Computed values

We ran PET-OMat-S+D3(BJ) (machine-learned potential) on rhombohedral ordered InSbS1.5Se1.5 (No. 160) (-2% biaxial strain in the (0001) plane) and found that its mean atomic volume is 23.8 Å3/atom.
We ran HSE on tetragonal Cs1 Nb1 O3 (No. 99) and found that its mean atomic volume is 18.1 Å3/atom. As measured, Cs1 Nb1 O3 (P21/c) has a volume of 18.67 Å³/atom (diffraction).
When tetragonal La1 Pt2 Sc1 Zn1 (No. 119) (+3% biaxial strain in the (001) plane) is calculated with r²SCAN, the mean atomic volume is 21.4 Å3/atom.
When Ta3Ir5 (Amm2) (at 12 GPa) is calculated with GGA-PBEsol, the mean atomic volume is 14.6 Å3/atom.
We ran BEEF-vdW on CdZn3S3Te (P3m1) and found that its mean atomic volume is 24.4 Å3/atom.
We ran r²SCAN on delafossite CuAlO2 (No. 166) (+2% uniaxial strain along [0001]) and found that its mean atomic volume is 10.0 Å3/atom. When unstrained CuAlO2 (R-3m) is measured, the volume is 10.04 Å³/atom (diffraction).
We ran HSE on Cs2TlVSe4 (I-42m) and found that its mean atomic volume is 36.7 Å3/atom.
When cubic Ga1 Li2 Mg1 (No. 225) is calculated with GGA-PBEsol, the mean atomic volume is 16.2 Å3/atom.
We ran GGA-PBEsol on RbBaSrTlI6 (R3) and found that its mean atomic volume is 49.1 Å3/atom.
We ran DFT-LDA on trigonal As2 Sr3 (No. 164) and found that its mean atomic volume is 30.5 Å3/atom.
We ran MS0 on monoclinic Cs2 Pb1 S4 Th1 (No. 10) and found that its mean atomic volume is 32.3 Å3/atom.
We ran GGA-PBEsol on orthorhombic Ga2 O5 Pb2 (No. 46) and found that its mean atomic volume is 13.6 Å3/atom.
We ran PET-OMat-S (machine-learned potential) on hexagonal As1 N1 Ti3 (No. 194) and found that its mean atomic volume is 13.9 Å3/atom.
We ran r²SCAN on tetragonal Cu2 Pb1 Se4 Zn1 (No. 82) and found that its mean atomic volume is 23.9 Å3/atom.
We ran GGA-PBEsol on monoclinic Mg1 Pb3 Sn2 Te6 (No. 12) (at 8 GPa) and found that its mean atomic volume is 27.6 Å3/atom.
We ran r²SCAN on YCuMnGe2 (I-4m2) and found that its mean atomic volume is 17.4 Å3/atom.